crystal	symmetry	case	experiment	theory	remark	volume [Å³ per atom]
Cd<sub>3</sub>HgS<sub>2</sub>Se<sub>2</sub>	P3m1	-	-	Stillinger-Weber (force field)	-	26.3
MgSO<sub>4</sub> (magnesium sulfate)	I-4	-1% [001] uniaxial strain	unstrained MgSO4 (Pnma): volume 11.35 Å³/atom (293 K, diffraction)	B1WC	-	17.6
Pd<sub>2</sub>NiGe<sub>4</sub>	R-3m	-	-	r²SCAN	-	16.4
Co<sub>2</sub>Ni<sub>3</sub>Ag	P4/mmm	-	-	GGA-PBEsol	-	11.5
Al (aluminum)	-	-1.2% [111] uniaxial strain	unstrained Al (Fm-3m): volume 16.60 Å³/atom (diffraction)	r²SCAN	-	15.9
GaAl<sub>3</sub>N<sub>3</sub>P	Cm	ε<sub>biax</sub> = +3% in the (010) plane	-	GGA-PBEsol	-	13.4
Ca3ZnO4	Pm	-	-	r2SCAN+D3(BJ)-ATM	-	15.0
In3GaSb2As6	P3m1	-	-	r2SCAN+D4	-	28.3
Ir<sub>7</sub>Rh<sub>2</sub>	P-31m	-	-	MACE-MPA-0 (machine-learned potential)	-	14.3
A15 V<sub>3</sub>Au	-	-	V3Au (Pm-3m): volume 15.57 Å³/atom (diffraction)	BLYP	-	15.1
Zn3CdIn2P2N8	P1	-	-	PET-MAD-S 1.6 (machine-learned potential)	-	12.0
PtO<sub>2</sub> (platinum dioxide)	R-3m	-	-	HSE06+D3	-	12.0
Sc<sub>2</sub>InGaO<sub>6</sub>	P-3m1	-	-	r²SCAN	-	12.2
Mg2SSe	R-3m	-3% biaxial strain in the (0001) plane	-	MACE-MPA-0 (machine-learned potential)	-	18.4
Y<sub>8</sub>Ru<sub>2</sub>CoNi	P422	-	-	r2SCAN+rVV10	-	23.8
Cs<sub>3</sub>H<sub>2</sub>F	P-3m1	-	-	vdW-DF-cx	-	29.4
RuB (ruthenium monoboride)	I4<sub>1</sub>md	-	-	GGA-PBEsol	-	10.0
Pt<sub>2</sub>Au	Immm	-	-	GGA-PBEsol	-	15.7
FeNi<sub>2</sub>Te<sub>4</sub>	C2/m	at p = 7.5 GPa	-	GGA-PBEsol	-	18.0
wurtzite zinc sulfide	P6<sub>3</sub>mc	-4.5% [1-100] uniaxial strain	unstrained ZnS (P63mc): volume 19.81 Å³/atom (diffraction)	PET-OMAD-S+D3(BJ) (machine-learned potential)	-	18.4
Cd<sub>2</sub>HgSe<sub>2</sub>Te	Cm	-	-	PET-OMAD-S (machine-learned potential)	-	30.3
B2 AuZn	-	-	volume 15.58 Å³/atom (diffraction)	GGA-PBEsol	-	15.3
Cd2Ge2AsP2Sb	C2	-	-	SG4	-	24.7
Mg<sub>4</sub>Mn<sub>3</sub>RuAl<sub>4</sub>	Immm	-	-	r²SCAN	doubtful	19.4